When hexagonal SiMoN$_{2}$ [P6$_{3}$/mmc] is calculated with r²SCAN, the density of states within about 0.4 eV of the Fermi energy is 0.266 states/eV per atom.
When a 2D form of MoS$_{2}$ (molybdenum disulfide) (two layers, turned 180°, S over a hollow) is calculated with HSE06, the EA is 3.97 eV.
When a 2D form of PbSe (lead selenide) (two layers, turned 180°, Pb over a hollow) is calculated with rVV10 (remark: doubtful), the EA is 5.78 eV.
We ran PBEsol on Hg2PbGeO6 [R32] (2 + 2 superlattice) and found that its formation energy is -0.86 eV atom⁻¹.
When orthorhombic TaWMo$_{4}$ [Cmmm] (1 + 1 superlattice) is calculated with r²SCAN, the volume is 16.0 Å³ per atom.
When trigonal Al$_{2}$GaP$_{3}$ [P3m1] is calculated with MACE-MPA-0 (machine-learned potential), the formation energy is -0.56 eV atom⁻¹.
When tetragonal tungsten disilicide [I4/mmm] is calculated with r2SCAN+D3(BJ), the volume is 13.2 Å³ per atom. Measurements on WSi2 (I4/mmm) find a volume of 13.48 Å³/atom (diffraction).
We ran PET-MAD-S 1.6 (machine-learned potential) on tetragonal ThNBr (thorium nitride bromide) [P4/nmm] and found that its Voigt–Reuss–Hill shear modulus is 39.08 GPa, its polycrystalline Young's modulus (Hill) is 94.07 GPa, its single-crystal elastic constant C11 is 161.1 GPa, its single-crystal elastic constant C12 is 47.71 GPa, its single-crystal elastic constant C13 is 32.42 GPa and its single-crystal elastic constant C33 is 41.35 GPa.
We ran MACE-MPA-0+D3(BJ) (machine-learned potential) on a 2D form of SnSe$_{2}$ (tin diselenide) and found that its formation energy is -0.31 eV atom⁻¹.
When monoclinic ordered W$_{0.5}$Mo$_{0.5}$PSb$_{0.5}$As$_{0.5}$ [Cm] (1 + 1 superlattice) is calculated with r²SCAN, the average distance from As to its 4 nearest neighbors is 2.586 Å and the average distance from Sb to its 4 nearest neighbors is 2.702 Å.
When trigonal GaAlBiSb [P3m1] (3 + 3 superlattice) is calculated with PBEsol, the formation energy is 0.01 eV atom⁻¹.
When monoclinic SrPbBiTaO$_{6}$ [Cm] (1 + 1 superlattice) is calculated with MACE-MPA-0 (machine-learned potential), the formation energy is -2.24 eV atom⁻¹.
When a 2D form of ordered In$_{0.5}$Ga$_{0.5}$Se (two layers, parallel, Se over Ga) is calculated with PBE+D3(BJ), the adhesion energy between the two layers is 0.300 J/m2.
We ran PET-MAD-S 1.6+D3(BJ) (machine-learned potential) on monoclinic ordered Cd$_{0.25}$Mg$_{0.75}$Se$_{0.5}$S$_{0.5}$ [Cm] (1 + 1 superlattice) and found that its bulk modulus B$_{0}$ is 55 GPa.
When monoclinic MoSeS (molybdenum sulfide selenide) [Pc] (2 + 2 superlattice) is calculated with PBE+D3(BJ), the average distance from S to its 3 nearest neighbors is 2.400 Å and the average distance from Se to its 3 nearest neighbors is 2.527 Å.
When N6NbTi2WZr2 [P3m1, No. 156] (1/1 superlattice) is calculated with PET-MAD-S 1.6 (machine-learned potential), the bulk modulus B$_{0}$ is 231 GPa.
We ran PBEsol on cubic Mg$_{3}$P$_{2}$ (magnesium phosphide) [Pn$\bar{3}$m] and found that its volume is 21.4 Å³ per atom. Experiment gives it a volume of 20.75 Å³/atom (diffraction).
When trigonal TaNbC [P3m1] is calculated with revPBE, the density of states within about 0.4 eV of the Fermi energy is 0.374 states/eV per atom.
When a 2D form of Bi$_{2}$Te$_{2}$S (two layers, turned 180°, Te over Te) is calculated with HSE06@PBE, the calculated lowest direct band-gap energy E$_{dir}$ is 1.412 eV.
We ran PET-MAD-S 1.6 (machine-learned potential) on In4AsPSb2 [P222] (3 + 3 superlattice) and found that its formation energy is -0.27 eV atom⁻¹.
When ScTlSeS [P21/m] (2 + 2 superlattice) is calculated with HSEsol, the calculated band-gap energy is 1.00 eV.
We ran PET-OMat-S (machine-learned potential) on orthorhombic ordered Ta$_{0.5}$Nb$_{0.5}$C [Pmma] and found that its Debye temperature Θ$_{D}$ from the average sound velocity is 517.1 K.
When a sheet of SiSSe (two layers, parallel, Se over S) is calculated with r2SCAN+D3(BJ) (remark: doubtful), the valence band maximum below the vacuum level is 6.26 eV.
We ran r²SCAN on Co2SSe [P-6m2] and found that its formation energy is -0.20 eV atom⁻¹.
We ran PET-OMat-S (machine-learned potential) on C1b MnCoSb and found that its volume is 16.4 Å³ per atom.
When cubic Nb$_{3}$In [Pm$\bar{3}$n] is calculated with rev-vdW-DF2, the calculated band-gap energy is 0.00 eV. In the lab, it shows a band gap of 0 eV (a metal, no gap).
We ran revTPSS on hexagonal YAgMg [P6$_{3}$/mmc] and found that its density of states within about 0.4 eV of the Fermi energy is 0.804 states/eV per atom.
When a 2D form of BiSbSe$_{2}$Te is calculated with PBE0@PBE, the valence band maximum below the vacuum level is 6.16 eV.
We ran PBE on trigonal ordered PtSe$_{0.5}$S$_{0.5}$Te [P3m1] (2 + 2 superlattice) and found that its calculated band-gap energy is 0.00 eV.
When orthorhombic YTiC$_{4}$ [Pmmm] is calculated with PBEsol, the density of states within about 0.4 eV of the Fermi energy is 0.261 states/eV per atom.
We ran PBEsol on orthorhombic ordered WSi$_{0.5}$Ge$_{0.5}$ [Pmm2] and found that its density of states within about 0.4 eV of the Fermi energy is 0.363 states/eV per atom.
When calcite-type InBO3 [R-3c] is calculated with MACE-MPA-0 (machine-learned potential), the volume is 10.9 Å³ per atom. In the lab, it shows a volume of 10.36 Å³/atom (296 K, diffraction).